DFT results

an estimate of Ce³⁺'s light (PBEsol ΔSCF and a learned potential's force constants, scaled to measurement) run on Cs3Y2I9 in C2/c finished: est. Ce(III) 5d-to-4f transition energy in emission = 2.87 eV
r²SCAN run on CdInO2 in R-3m finished: net magnetization = 0.00 μB/atom
r²SCAN run on Ac4FeAl3O12 in Im-3m finished: E_form = -3.39 eV/atom
r²SCAN run on RbAg2VSe3S in C2 finished: E_form = -0.72 eV/atom
r2SCAN+rVV10 run on In3Ga3As2Se6 in P2 finished: net magnetization = 0.00 μB/atom
r²SCAN run on Mg3Cr2F12 in P-421m, (110) surface finished: CO adsorption energy E_ads from the exchange-correlation functional used in this trial = -1.19 eV, adsorbate bond length d(CO) = 1.118 Å
r2SCAN+rVV10 run on NiPdTe in P21/m finished: E_form = -0.18 eV/atom
r²SCAN run on YPd4AgHg in Cmmm, (010) surface finished: work function = 4.25 eV
r²SCAN run on Li2ZnSnSe2S2 in Pc, (110) surface finished: surface energy per unit area = 0.33 J m⁻²
r²SCAN run on ScZrCo2Si2 in P21/m finished: bulk modulus B = 148 GPa
r2SCAN+rVV10 run on Mg2HfTe4 in Cmmm, Li interstitial (Li_{i}) finished: excess volume of the cell with one added Li atom over the pristine cell = 2.1 Å³, change in total cell magnetisation on addition of one lithium atom = 0.00 μ_B
LDA run on Mg2Ta2C3 in R-3m finished: shear modulus μ = 70 GPa, modulus of elasticity = 181 GPa
r²SCAN run on Cu3Mo2O9 in Pnma finished: shear modulus μ = 29 GPa, modulus of elasticity = 75 GPa
r²SCAN run on La6As2PF6 in P-31m finished: bulk modulus B = 83 GPa
r²SCAN run on InAl2N3 in P42/mnm finished: mean atomic volume = 12.4 Å³ per atom
r2SCAN+rVV10 run on Pd8Cu7In3 (010) surface in Cmmm finished: surface energy per unit area = 1.78 J m⁻²
HSE06 run on Zn4PS2I in I-4 finished: E_form = -0.68 eV/atom
r²SCAN run on NiCo3Sn6Te6 in R-3 finished: ρ = 7.36 g/cm3, E_hull (compound itself excluded from the hull) = 17 meV/atom, cohesive energy of the solid = 3.46 eV/atom, D(EF) = 0.24 per eV per atom
r2SCAN+U run on VP2O7 in C2/c finished: E_form = -2.44 eV/atom
HSE06 run on TiGe2O6 in Pbcn finished: calculated bandgap energy = 4.22 eV
r²SCAN run on LaZn3As3 in C2/m finished: ρ = 5.95 g/cm3, E_hull (compound itself excluded from the hull) = 38 meV/atom, cohesive energy of the solid = 3.11 eV/atom, D(EF) = 0.17 per eV per atom
r2SCAN+rVV10 run on RbSb in P212121 finished: calculated bandgap energy = 0.84 eV [expt.: band gap 0.88 eV]
r²SCAN run on Mn16CoNi3Bi8 in P422 finished: calculated bandgap energy = 0.00 eV
OFR2 run on MgTi3N4 in Pm-3m finished: net magnetization = 0.00 μB/atom